Calculated properties

- KCN (potassium cyanide) in Pmmn: rVV10 bulk modulus 20 GPa; vs measured: KCN (NaCl type, Fm-3m): bulk modulus = 14.3 GPa
- K3SbS4 (potassium thioantimonate) in Cmc21: rVV10 E_form -0.97 eV/atom
- beta-gallium oxide: revPBE+D3 atomic volume 10.8 A^3/atom; vs measured: volume = 10.44 Å³/atom (273 K, diffraction)
- layered perovskite distrontium ruthenate in I4/mmm: revPBE+D3 single-crystal elastic constant C33 239 GPa, single-crystal elastic constant C44 61.2 GPa, single-crystal elastic constant C66 58.6 GPa; vs measured: C33 = 257.2 GPa (tetragonal layered perovskite, single crystal, 4 K, resonant ultrasound spectroscopy), C44 = 69.5 GPa (tetragonal layered perovskite, single crystal, 4 K, resonant ultrasound spectroscopy), C66 = 65.5 GPa (tetragonal layered perovskite, single crystal, 4 K, resonant ultrasound spectroscopy)
- trirutile-type magnesium tantalate: HSE06, corrected for spin-orbit coupling calculated smallest direct gap 4.50 eV; vs measured: optical gap = 4.28 eV (at an unstated temperature, from the absorption edge in transmission, on a single crystal)
- wakefieldite (yttrium orthovanadate): r²SCAN+D3 (remark: without LO-TO splitting) ω_max(Γ) 921 cm⁻¹; vs measured: highest zone-centre phonon = 891.1 cm⁻¹ (Raman)
- RbPb2Br5 in I4/mcm: optB86b-vdW atomic volume 31.9 A^3/atom; vs measured: volume = 32.05 Å³/atom (diffraction)
- alpha-Sb5O7I: r²SCAN0 atomic volume 19.9 A^3/atom; vs measured: volume = 19.20 Å³/atom (diffraction)
- AlB2-type scandium diboride: optB86b-vdW atomic volume 10.0 A^3/atom; vs measured: volume = 10.08 Å³/atom (diffraction)
- BiO(IO3) (bismuth oxyiodate) in Pca21: HSEsol atomic volume 14.5 A^3/atom; vs measured: volume = 14.96 Å³/atom (296 K, diffraction)
- Tl2CdSnSe4 in I-42m: B3LYP calculated smallest direct gap 1.93 eV; vs measured: band gap = 1.39 eV (optical)
- FeSb2O4 in P42/mbc: revPBE+D3 (remark: D3 may have made this false; in its own antiferromagnetic order) total magnetic moment per atom 0.00 μB per atom
- NaSc(SeO3)2 in Pnma: HSEsol E_form -1.84 eV/atom
- YCu2 in Imma: hybrid DFT (HSE06) bulk modulus 77 GPa
- K2PdSe10 in Pbam: vdW-DF3-opt2 unit-cell parameter a 8.229 Å, unit cell dimension b 16.316 Å, unit cell dimension c 10.958 Å
- chalcopyrite silver indium selenide: HSEsol calculated Eg 0.85 eV; vs measured: band gap = 1.23 eV (chalcopyrite, 100 K, optical absorption)
- InAlP2 in I-42d: DFT (LDA) atomic volume 22.2 A^3/atom
- Rb2ZrF6 (rubidium hexafluorozirconate) in P-3m1: RPBE calculated Eg 6.89 eV
- spinel iron chromium sulfide: BEEF-vdW total magnetic moment per atom 0.29 μB per atom; vs measured: saturation moment per atom = 0.2686 μB (normal spinel, single crystal, 4.2 K, SQUID magnetometry)
- Ni2P in P-62m: r²SCAN-L atomic volume 11.2 A^3/atom; vs measured: volume = 11.17 Å³/atom (diffraction)
- Bi2MnTe4 (manganese bismuth telluride) in R-3m: PBEsol, harmonic, on the crystal relaxed again in that (remark: without LO-TO splitting) ω_max(Γ) 152 cm⁻¹
- BiVO2(SeO3)2 in P21/c: PBE+D3 atomic volume 13.9 A^3/atom; vs measured: volume = 13.71 Å³/atom (293 K, diffraction)
- Ba3P3O10Cl in Pca21, at the r2SCAN geometry: r²SCANh calculated Eg 6.86 eV
- CsGdHgSe3 in Cmcm: DFT (r2SCAN) spin moment per Gd atom 6.98 μ_B
- O'3-sodium nickel oxide in C2/m: optB86b-vdW unit-cell parameter a 5.403 Å, unit cell dimension b 2.844 Å, unit cell dimension c 5.546 Å, ∠(a, c) 111.05 degrees; vs measured: a = 5.321, b = 2.844, c = 5.582 Å (powder diffraction, on the paper's own axes)
- Ti3SiC2 (titanium silicon carbide) in P63/mmc: r²SCAN+rVV10 single-crystal elastic constant C33 380 GPa, single-crystal elastic constant C44 162 GPa, single-crystal elastic constant C66 148 GPa
- spinel cadmium chromite: revTPSS atomic volume 11.5 A^3/atom; vs measured: volume = 11.34 Å³/atom (diffraction)
- B2 TiCo: vdW-DF2 E_form -0.43 eV/atom; vs measured: formation enthalpy = -82.6 kJ/mol (298 K, direct synthesis calorimetry)
- HoNiSb in F-43m: optB86b-vdW unit-cell parameter a 6.285 Å; vs measured: a = 6.262 Å (MgAgAs type (half-Heusler))
- Na2In2SiS6 in Cc: DFT-PBE atomic volume 26.2 A^3/atom; vs measured: volume = 24.43 Å³/atom (293 K, diffraction)
- B2 ScAu: HSEsol E_form -0.85 eV/atom; vs measured: formation enthalpy = -152 kJ/mol
- Pb3BiV3O12 in Cc: DFT-PBEsol unit-cell parameter a 10.746 Å, unit cell dimension b 15.194 Å, unit cell dimension c 9.302 Å, ∠(a, c) 125.29 degrees